crystal  space group  functional  remark  result  lab value
CaLaIr4  F-43m, no. 216  DFT-r2SCAN  -  G 56.1 GPa; tensile modulus 153 GPa; Poisson's ratio σ 0.36; density 14.2 g/cc; bulk modulus 184 GPa; universal anisotropy factor A_U 0.17  -
RhPtB  Fdd2, no. 43  DFT-r2SCAN  -  density of states at the Fermi level with spin-orbit coupling 0.48 per eV per atom; cohesive energy with SOC 5.86 eV/atom  -
La2ZrPt4Ga3  P-4m2  DFT-r2SCAN  elastically unstable  density 11.1 g/cc  -
Li2CdP4O12  Pnma, no. 62  DFT-r2SCAN  -  V/N 12.0 Å³/atom  volume = 11.89 Å³/atom (diffraction)